Simulation summary

1. C5 Ge1 Si4 (space group #156): HSE06+D3(BJ) theoretical direct gap E_g,dir 3.845 eV
2. F6 Na1 Rb2 Y1 (space group #225), on the lattice of Cs2NaYF6: PBE theoretical direct gap E_g,dir 6.207 eV
3. O9 Pb3 Ti2 Zr1 (space group #123): HSE06 (remark: doubtful: the step to a band edge, which was taken from another method's bands, may not hold here) theoretical direct gap E_g,dir 2.991 eV
4. Br1 Cl1 H2 Sr2 (space group #99), -0.8% uniaxial strain along [100]: HSE06@PBE theoretical direct gap E_g,dir 5.062 eV
5. SiGe3 (space group P-6m2): HSE06 theoretical direct gap E_g,dir 0.863 eV
6. Ge4 Si1 Sn1 (space group #44), +1% biaxial strain in the (001) plane: HSE06 theoretical direct gap E_g,dir 0.388 eV
7. Ga2AlP3 (space group I-4m2), +1% uniaxial strain along [100]: LDA theoretical direct gap E_g,dir 1.644 eV
8. Pb4 S1 Se1 Te2 (space group #6), at 0.5 GPa: PBEsol theoretical direct gap E_g,dir 0.880 eV
9. SnGeSi2O8 (space group P1): HSE06@PBE theoretical direct gap E_g,dir 4.897 eV
10. Al4 Mg1 O8 Zn1 (space group #216), +2.25% biaxial strain in the (001) plane, other dimensions held: PBE0@PBE theoretical direct gap E_g,dir 6.472 eV
11. Bi2Se3 (space group Pnma): HSE06@PBE theoretical direct gap E_g,dir 1.383 eV [lab value: Bi2Se3 (tetradymite, R-3m): band gap 0.27 eV (298 K)]
12. YSc2InN4 (space group P2/m): AM05 theoretical direct gap E_g,dir 0.689 eV
13. Al3 Ga1 In2 N6 (space group #8): HSE06@PBE theoretical direct gap E_g,dir 2.828 eV
14. Cs6 S6 Sn1 Zn1 (space group #8), -1.2% biaxial strain in the (100) plane: PBEsol+D3(BJ) theoretical direct gap E_g,dir 1.975 eV
15. LaAlO3 (space group I4/mcm), +1% uniaxial strain along [001]: PBE theoretical direct gap E_g,dir 3.603 eV [lab value: unstrained LaAlO3 (R-3c): band gap 5.6 eV (single crystal, optical measurement)]
16. BaPbSn2O6 (space group Pmm2), at 8 GPa: HSE06@PBE theoretical direct gap E_g,dir 3.666 eV
17. Ge2 Hg3 K2 S8 (space group #5), +1.5% uniaxial strain along [100]: LAK theoretical direct gap E_g,dir 2.568 eV
18. Al2 Ga1 P3 (space group #9), +3% biaxial strain in the (001) plane: HSE06@PBE theoretical direct gap E_g,dir 2.372 eV
19. β-Ge3N4 (space group P63/m), +2.4% biaxial strain in the (0001) plane, other dimensions held: HSE06 theoretical direct gap E_g,dir 2.843 eV
20. C1 N1 Na1 O1 (space group #160): PBE0 theoretical direct gap E_g,dir 6.779 eV
21. Au1 In2 Li1 Se4 (space group #82): HSE06@PBE theoretical direct gap E_g,dir 1.051 eV
22. O8 Sc1 Ta2 Y1 (space group #5), +6.75% shear strain between [100] and [010]: r2SCAN theoretical direct gap E_g,dir 4.457 eV
23. HfZrO4 (space group I-4m2), +1.5% shear strain between [110] and [001]: optB88-vdW theoretical direct gap E_g,dir 4.149 eV
24. Ge3Si3N8 (space group C2), +3% biaxial strain in the (001) plane, other dimensions held: HSE06@PBE theoretical direct gap E_g,dir 3.866 eV